Formula & Space group & System & lab value & Method & Mean atomic volume [Å³/atom] \\
\hline
rock-salt zirconium carbide & - & - & volume 12.98 Å³/atom (298 K, diffraction) & DFT (PBE) & 13.0 \\
RbYS$_2$ & R-3m, #166 & - & volume 26.95 Å³/atom (302 K, diffraction) & PET-OMAD-S (machine-learned potential) & 26.4 \\
antifluorite potassium selenide & - & at 1 GPa & K2Se (Fm-3m) at ambient pressure: volume 37.69 Å³/atom (diffraction) & PET-OMAD-S+D3(BJ) (machine-learned potential) & 33.0 \\
silica (SiO$_2$) & Cc, #9 & - & volume 14.65 Å³/atom (diffraction) & DFT (PBE) & 15.5 \\
KCuTe & P4/nmm & - & KCuTe (P63/mmc): volume 28.57 Å³/atom (diffraction) & PET-OMAD-S (machine-learned potential) & 26.2 \\
ordered Si$_{0.5}$Sn$_{0.5}$ & P-6m2, #187 & (0001) biaxial strain, ε = +2.25% & - & DFT (PBE) & 28.9 \\
wurtzite ZnTe & P63mc & -1.2% biaxial strain in the (0001) plane & unstrained ZnTe (P63mc): volume 27.59 Å³/atom (diffraction) & AM05 & 27.8 \\
face-centered cubic gold & - & (001) biaxial strain, ε = +1% & unstrained Au (Fm-3m): volume 16.88 Å³/atom (293 K, diffraction) & DFT (r2SCAN) & 17.5 \\
epsilon-iron monosilicide & - & at 16 GPa & - & DFT (LDA) & 9.9 \\
dicalcium nitride (Ca$_2$N) & R-3m, #166 & (0001) biaxial strain, ε = -0.75% & unstrained Ca2N (R-3m): volume 24.02 Å³/atom (298 K, diffraction) & PET-OMAD-S (machine-learned potential) & 24.4 \\
Li2PtCl6 & Fm-3m & - & - & DFT (PBEsol) & 23.0 \\
ZrScRu$_2$ & P4/mmm, #123 & - & - & DFT (LDA) & 16.0 \\
fluorite-type titanium hydride & - & - & volume 7.25 Å³/atom (diffraction) & DFT (PBE) & 7.2 \\
TaHfCN & P4/mmm, #123 & - & - & PET-OMat-S (machine-learned potential) & 11.5 \\
MgGeO$_2$ & R-3m, #166 & - & - & PET-OMAD-S (machine-learned potential) & 11.2 \\
Ga2AlN3 & P3m1 & +2% biaxial strain in the (0001) plane & - & DFT (PBEsol) & 11.4 \\
AlBP2 & P-4m2 & -2% uniaxial strain along [100] & - & PET-OMAD-S (machine-learned potential) & 15.5 \\
tantalum (Ta) & Im-3m, #229 & - & volume 18.01 Å³/atom (diffraction) & DFT (PBE) & 18.2 \\
NaLi$_2$Sb & Fm-3m, #225 & - & - & PET-OMat-S (machine-learned potential) & 19.9 \\
hexagonal nickel antimonide & - & - & volume 17.22 Å³/atom (diffraction) & DFT (PBEsol) & 16.8 \\
RuNiSi$_2$ & P4/mmm, #123 & - & - & DFT (PBEsol) & 11.7 \\
NbSiAs & P4/nmm, #129 & at 4 GPa & NbSiAs (P4/nmm) at ambient pressure: volume 16.04 Å³/atom (diffraction) & DFT (PBE) & 15.9 \\
ordered GaP$_{0.5}$As$_{0.5}$ & P-4m2, #115 & - & - & GFN1-xTB (tight binding) & 23.2 \\
LaY$_3$S$_4$ & Pm-3m, #221 & - & - & DFT (PBEsol) & 21.5 \\